Co1 Mg3 Ni2 Pt6 in C2/m, monoclinic by SOGGA -> electronic density of states near the Fermi level (within about 0.4 eV) 0.837 states/eV per atom, spin polarisation in the vicinity of the Fermi level -31.12 %, largest single-site spin moment (m_max) 1.827 μB, energy relative to the composition-weighted average of MgPt₂Ni and MgPt₂Co in their Cmmm forms -1.632 meV/atom
Au1 Ni1 Pt8 in P4/m, tetragonal by GGA-PBEsol -> electronic density of states near the Fermi level (within about 0.4 eV) 1.399 states/eV per atom, spin polarisation in the vicinity of the Fermi level -13.51 %, G_Hill 65.78 GPa, polycrystalline Young's modulus (Hill) 182.2 GPa, highest zone-center phonon frequency of the computed cell 194.7 cm⁻¹, largest single-site spin moment (m_max) 0.688 μB
NbPt3S8 in P-3m1 by rVV10 -> electronic density of states near the Fermi level (within about 0.4 eV) 0.352 states/eV per atom, G_Hill 22.96 GPa, polycrystalline Young's modulus (Hill) 59.26 GPa, C11 135.3 GPa, C12 59.38 GPa, C13 26.53 GPa
ordered Hf₀.₅Zr₀.₅PtSe₂Te₂ in Cm, monoclinic by rVV10 -> electronic density of states near the Fermi level (within about 0.4 eV) 0.263 states/eV per atom, G_Hill 23.47 GPa, polycrystalline Young's modulus (Hill) 58.64 GPa, highest zone-center phonon frequency of the computed cell 210.4 cm⁻¹, energy relative to the composition-weighted average of HfPtSe₂Te₂ and ZrPtSe₂Te₂ in their P3m1 forms -0.079 meV/atom, isotropic Poisson ratio (VRH) 0.249
ScTiZr6Cu4 in I4mm by HSEsol -> electronic density of states near the Fermi level (within about 0.4 eV) 0.449 states/eV per atom
Al8 Y1 Zr3 in R3m, rhombohedral by r²SCAN -> electronic density of states near the Fermi level (within about 0.4 eV) 0.368 states/eV per atom
C1 N5 Ta6 in R32, rhombohedral by r2SCAN+rVV10 -> electronic density of states near the Fermi level (within about 0.4 eV) 0.311 states/eV per atom
Co1 Ir3 Nb4 in I4/mmm, tetragonal by GGA-PBEsol -> electronic density of states near the Fermi level (within about 0.4 eV) 0.910 states/eV per atom, G_Hill 102.7 GPa, polycrystalline Young's modulus (Hill) 273.0 GPa, highest zone-center phonon frequency of the computed cell 257.4 cm⁻¹, energy relative to the composition-weighted average of NbIr and NbCo in their P4/mmm forms 14.10 meV/atom, isotropic Poisson ratio (VRH) 0.329
In2 O6 Sc3 Y1 in C2/m, monoclinic by GGA-PBEsol -> electronic density of states near the Fermi level (within about 0.4 eV) 0.338 states/eV per atom, G_Hill 45.26 GPa, polycrystalline Young's modulus (Hill) 120.5 GPa, highest zone-center phonon frequency of the computed cell 607.4 cm⁻¹, energy relative to the composition-weighted average of YScO₂ and InScO₂ in their R3̄m forms 24.34 meV/atom, isotropic Poisson ratio (VRH) 0.331
Au1 In1 Ni1 Pd1 in P1̄, triclinic by r²SCAN (remark: doubtful: the average over energy may be far from the value at the Fermi level itself, and can even change the other way) -> electronic density of states near the Fermi level (within about 0.4 eV) 0.406 states/eV per atom
S1 Sc2 Te2 in C2/c, monoclinic by GGA-PBEsol -> electronic density of states near the Fermi level (within about 0.4 eV) 0.139 states/eV per atom, highest zone-center phonon frequency of the computed cell 288.7 cm⁻¹, energy relative to the composition-weighted average of Sc₂S₃ and Sc₂Te₃ in their C2/c forms 51.34 meV/atom
MgFe2O3 in C2/m by GGA-PBEsol (remark: not the ground state) -> electronic density of states near the Fermi level (within about 0.4 eV) 0.585 states/eV per atom, highest zone-center phonon frequency of the computed cell 485.6 cm⁻¹, largest single-site spin moment (m_max) 3.312 μB
Au1 F4 Mg1 in P2₁/c, monoclinic by HSE -> electronic density of states near the Fermi level (within about 0.4 eV) 0.214 states/eV per atom
Pt2 Sr1 Ti1 in Cmmm, orthorhombic by OFR2 -> electronic density of states near the Fermi level (within about 0.4 eV) 0.639 states/eV per atom
Ba1 Sn2 in P6₃/mmc, hexagonal by DFT-LDA -> electronic density of states near the Fermi level (within about 0.4 eV) 0.293 states/eV per atom
BaMgPdZn in Cm by r2SCAN+SOC -> electronic density of states near the Fermi level (within about 0.4 eV) 0.529 states/eV per atom
L12 CrPd₃, uniaxially strained by -0.5% along [001] by GGA-PBEsol -> electronic density of states near the Fermi level (within about 0.4 eV) 1.153 states/eV per atom, highest zone-center phonon frequency of the computed cell 260.3 cm⁻¹, largest single-site spin moment (m_max) 3.017 μB, E(ε) − E(0) 0.136 meV/atom, uniaxial stress σ (positive in tension) -0.638 GPa
C6 Si2 Ta1 W3 in P3m1, trigonal by HSE -> electronic density of states near the Fermi level (within about 0.4 eV) 0.370 states/eV per atom
C6 Nb1 Ta2 V3 in P4mm, tetragonal by HSE12 -> electronic density of states near the Fermi level (within about 0.4 eV) 0.295 states/eV per atom
C4 Mo7 Nb1 in P3m1, trigonal by r²SCAN -> electronic density of states near the Fermi level (within about 0.4 eV) 0.436 states/eV per atom, highest zone-center phonon frequency of the computed cell 662.5 cm⁻¹, energy relative to the composition-weighted average of Mo₂C and Nb₂C in their P3̄m1 forms -18.05 meV/atom
Fe3 Ga1 Zn2 in P6/mmm, hexagonal, at the lattice parameters of Fe₃GaSn₂ by HSE -> electronic density of states near the Fermi level (within about 0.4 eV) 0.468 states/eV per atom, largest single-site spin moment (m_max) 3.034 μB
S1 Sc3 Se2 in Cmcm, orthorhombic by r2SCAN-L -> electronic density of states near the Fermi level (within about 0.4 eV) 0.672 states/eV per atom, energy relative to the composition-weighted average of ScS and ScSe in their P63/mmc forms 8.426 meV/atom
L10 PtMn by LDA (VWN) (remark: doubtful: the run may have ended in a false, metastable or unconverged electronic or spin state) -> electronic density of states near the Fermi level (within about 0.4 eV) 0.630 states/eV per atom, largest single-site spin moment (m_max) 3.561 μB [experiment: ordered moment = 4.3 μB (powder, for Mn, 295 K, neutron diffraction)]
MoNb5N6 in P-62m by r²SCAN -> electronic density of states near the Fermi level (within about 0.4 eV) 0.194 states/eV per atom
Fe2 La1 Lu1 O6 in R32, rhombohedral by PBEsol+SOC -> electronic density of states near the Fermi level (within about 0.4 eV) 0.618 states/eV per atom, largest single-site spin moment (m_max) 3.101 μB, maximum absolute m_orb over all atomic sites 0.066 μB
Cu3 Pt1 in Pm3̄m, cubic by DFT-LDA -> electronic density of states near the Fermi level (within about 0.4 eV) 0.482 states/eV per atom
Cu1 Ni1 Sn4 in P4/mmm, tetragonal by GGA-PBEsol -> electronic density of states near the Fermi level (within about 0.4 eV) 0.413 states/eV per atom
Al4 Ga2 N5 P1 in P3m1, trigonal, biaxially strained by +1.5% in the (112̄0) plane by HSE -> electronic density of states near the Fermi level (within about 0.4 eV) 0.033 states/eV per atom, E(ε) − E(0) 5.587 meV/atom, mean in-plane normal stress in the tension-positive convention 5.084 GPa
C3 N3 Nb1 Ti5 in P3m1, trigonal by r2SCAN+SOC -> electronic density of states near the Fermi level (within about 0.4 eV) 0.328 states/eV per atom
ordered Hf₀.₅Ti₀.₅TaGe in P4mm, tetragonal by r2SCAN+SOC -> electronic density of states near the Fermi level (within about 0.4 eV) 0.471 states/eV per atom, energy relative to the composition-weighted average of HfTaGe and TiTaGe in their P4/nmm forms 9.747 meV/atom
Ni2 Ti1 in Fd3̄m, cubic by r²SCAN -> electronic density of states near the Fermi level (within about 0.4 eV) 1.249 states/eV per atom, highest zone-center phonon frequency of the computed cell 412.3 cm⁻¹
Bi6 Ca3 Hf2 Zr1 in C2/m, monoclinic by DFT-LDA -> electronic density of states near the Fermi level (within about 0.4 eV) 0.334 states/eV per atom